Computed values

Formula & Space group & System & experimental value & Functional & Result \\
\hline
LiInOTe & Pmm2, no. 25 & +1.6% equibiaxial strain in (001) & - & r2SCAN & computed band gap 0.00 eV \\
Ni2Cu3Al3 & P4mm & - & - & PBEsol & average DOS within approximately ±0.2 eV of the Fermi level 0.402 states/eV per atom \\
Pt3Cu & Pmmm & at 5 GPa & - & PET-MAD-S 1.6 (machine-learned potential) & wavenumber of the lowest-lying optical phonon at the Brillouin zone centre (negative if imaginary) 79.26 cm-1 \\
MgZnO2 & Pmc21 & - & - & PBEsol & lattice parameter a 3.273 Å; b-axis length 5.613 Å; unit-cell parameter c 5.163 Å; theoretical density 4.261 g cm⁻³; nearest-neighbor distance averaged over all atoms 1.968 Å; smallest first-neighbour distance of oxygen 1.962 Å \\
hexagonal Mg2Ni & P6222 & at 15 GPa & - & PBE & average DOS within approximately ±0.4 eV of the Fermi level 0.440 states/eV per atom \\
ordered Ge0.5Si0.5O2 & P21, no. 4 & ε_[001] = -0.8%, uniaxial & - & PBEsol & computed band gap 4.13 eV \\
SnHgSeTe & R3m & - & - & rev-vdW-DF2 & computed band gap 0.00 eV \\
ordered BaZr0.5Ti0.5O3 & Pmm2, no. 25 & under 6 GPa pressure & - & PBEsol & computed Eg^dir 2.604 eV \\
SrCaRuTaO6 & F-43m & - & - & PBEsol & average volume per atom 12.3 A^3/atom \\
Y2O3 & Pbcn, no. 60 & - & Y2O3 (Ia-3): volume = 14.90 Å³/atom (295 K, diffraction) & PET-OMat-S (machine-learned potential) & average volume per atom 14.3 A^3/atom \\
Mo3Ni3C & Fd-3m, no. 227 & - & - & PBE & highest spin moment of any atom 0.000 μ_B \\
Ni3Sb & P63/mmc, no. 194 & - & - & PBE & average DOS within approximately ±0.2 eV of the Fermi level 0.829 states/eV per atom; energy relative to the Pmmn phase 13.94 meV atom⁻¹ \\
WMoRuO9 & P4mm, no. 99 & +2% equibiaxial strain in (110) & - & PBEsol & lattice parameter a 3.779 Å; unit-cell parameter c 11.53 Å; theoretical density 5.296 g cm⁻³; (110) out-of-plane strain -1.715 % \\
InNbO3 & R32, no. 155 & - & - & CHGNet 0.3.0 (machine-learned potential) & average volume per atom 15.2 A^3/atom \\
ordered In0.5Ga0.25Al0.25N & Ama2, no. 40 & - & - & PET-OMAD-S (machine-learned potential) & average volume per atom 13.1 A^3/atom \\
Ni3Cu & I4/mmm & - & - & PBE & lattice parameter a 3.548 Å; unit-cell parameter c 7.069 Å; theoretical density 8.942 g cm⁻³; nearest-neighbor distance averaged over all atoms 2.504 Å; smallest first-neighbour distance of nickel 2.504 Å; longest center-to-vertex distance in the Ni coordination polyhedron 2.509 Å \\